Task: estimate the r2SCAN meta-GGA result for TaNb3O8 (Pmmm) (+1.5% equibiaxial strain in (001)).
Answer: cell length a 2.942 Å, lattice parameter b 7.086 Å, c-axis length 6.946 Å, D_calc 6.741 g cm⁻³, average nearest-neighbour interatomic distance 2.028 Å and smallest first-neighbour distance of tantalum 1.990 Å

Task: estimate the r²SCAN+rVV10 result for Ga3AlN4 (R-3m) (in the unit cell of Sc3AlN4).
Answer: calculated energy band gap 0.89 eV
When Ga3AlN4 (alloy, P63mc) is measured, the band gap is 3.95 eV (film, 106 nm, 300 K, spectroscopic ellipsometry).

Task: estimate the DFT (PBE) result for a two-dimensional structure of TaSe2 (tantalum diselenide) (strained -1% along both in-plane axes).
Answer: electronic density of states near the Fermi level (within about 0.2 eV) 0.833 states/eV per atom, strain energy 2.861 meV per atom and average in-plane stress σ_2D (+ tensile, − compressive) -1.353 N/m

Task: estimate the DFT (PBEsol) result for Ti3Co3Ge2Si (P-62m) (under biaxial strain of -4.5% in the (0001) plane, other dimensions fixed).
Answer: average nearest-neighbour interatomic distance 2.352 Å, smallest first-neighbour distance of titanium 2.510 Å and longest Ti bond length in the first coordination shell 2.979 Å

Task: estimate the DFT (PBEsol) result for Mo3O (P-31c).
Answer: electronic density of states near the Fermi level (within about 0.4 eV) 0.796 states/eV per atom

Task: estimate the DFT (PBE) result for Cs2HfPAs (Immm).
Answer: D_calc 4.454 g cm⁻³, average nearest-neighbour interatomic distance 2.967 Å, cell length a 5.122 Å, lattice parameter b 5.276 Å, c-axis length 15.18 Å and ⟨d_NN⟩ (Hf site, 4-fold coordination) 2.600 Å

Q: What does DFT-LDA give for Hf4Al2CN (P-3m1) (+1% equibiaxial strain in (0001))?
A: The atomic volume is 15.6 A^3/atom.

Task: estimate the DFT (PBE) result for marcasite-type RuP2 (Pnnm).
Answer: elastic Debye temperature θ_D 639.4 K

Q: What does MACE-MPA-0 (machine-learned potential) give for MgZnO2 (R-3m)?
A: The formation enthalpy is -2.13 eV atom⁻¹.

Q: What does r²SCAN+rVV10 give for PtAu (P4/mmm) (-0.5% biaxial strain in the (110) plane)?
A: The atomic volume is 16.2 A^3/atom.

Q: What does DFT (PBEsol) give for L21 Ni2MnGa (uniaxial [111] strain of +1.5%, laterally clamped)?
A: The calculated energy band gap is 0.00 eV.
When unstrained Ni2MnGa (phase not stated) is measured, the band gap is 0 eV (metallic, no gap).

Q: What does PET-OMat-S (machine-learned potential) give for BaCrSb2 (I4/mmm)?
A: The atomic volume is 31.2 A^3/atom.

Task: estimate the DFT (PBE) result for half-Heusler TiPtGe (F-43m).
Answer: atomic volume 18.0 A^3/atom

Task: estimate the DFT (PBE) result for double perovskite Sr2AlTaO6 (Fm-3m).
Answer: D_calc 6.554 g cm⁻³, average nearest-neighbour interatomic distance 2.108 Å, cell length a 7.860 Å and ⟨d_NN⟩ (Al site, 6-fold coordination) 1.932 Å
Experiment gives it a = 7.795 Å (polycrystal).

Q: What does PET-MAD-S 1.6 (machine-learned potential) give for K2TaNbO6 (P4mm) (-0.75% uniaxial strain along [100])?
A: The atomic volume is 12.9 A^3/atom.

Q: What does r²SCAN+rVV10 give for 2H-WTe2 (P63/mmc)?
A: The calculated energy band gap is 0.91 eV.
As measured, WTe2 (1T' monolayer, Pmn21) has a band gap of 0.06 eV (monolayer, film, doped, ARPES).

Task: estimate the PET-OMat-S (machine-learned potential) result for Co3PtSi4 (R3).
Answer: atomic volume 11.8 A^3/atom

Q: What does MACE-MPA-0 (machine-learned potential) give for BaSrTi2O6 (BST50) (Fm-3m)?
A: The lowest Γ-point phonon frequency excluding acoustic modes (imaginary reported as negative) is -180.0 cm-1.

Q: What does DFT (PBEsol) give for defect chalcopyrite cadmium indium telluride?
A: The G_Hill is 14.32 GPa, the Young's modulus E in the Hill approximation is 36.30 GPa, the second-order elastic constant C11 is 36.84 GPa, the second-order elastic constant C12 is 18.90 GPa and the second-order elastic constant C13 is 21.02 GPa.

Task: estimate the DFT (PBE) result for Nb2CN (Imm2).
Answer: cell length a 3.002 Å, lattice parameter b 5.726 Å, c-axis length 5.201 Å, D_calc 7.869 g cm⁻³ and average nearest-neighbour interatomic distance 2.230 Å

Q: What does DFT (PBEsol) give for a two-dimensional structure of Sn4SeS7?
A: The cell length a is 7.320 Å, the average nearest-neighbour interatomic distance is 2.579 Å and the thickness excluding van der Waals radii is 3.108 Å.

Task: estimate the DFT (PBEsol) result for a sheet of TaMoS4.
Answer: electronic density of states near the Fermi level (within about 0.2 eV) 0.437 states/eV per atom

Q: What does PBE+D3(BJ) give for VOF3 (P21/c) (-1.5% biaxial strain in the (010) plane)?
A: The cell length a is 4.778 Å, the lattice parameter b is 12.64 Å, the c-axis length is 4.719 Å, the D_calc is 3.015 g cm⁻³, the average nearest-neighbour interatomic distance is 1.712 Å and the smallest first-neighbour distance of vanadium is 1.572 Å.
When VOF3 (P21/c) is measured, a = 5.569, b = 5.007, c = 9.341 Å (single crystal, single-crystal X-ray diffraction, on the paper's own axes). When unstrained VOF3 (phase not stated) is measured, the density is 2.459 g/cm³ (293 K, pycnometry).

Task: estimate the MACE-MPA-0 (machine-learned potential) result for Al4Sb3Bi (Pmm2).
Answer: atomic volume 30.7 A^3/atom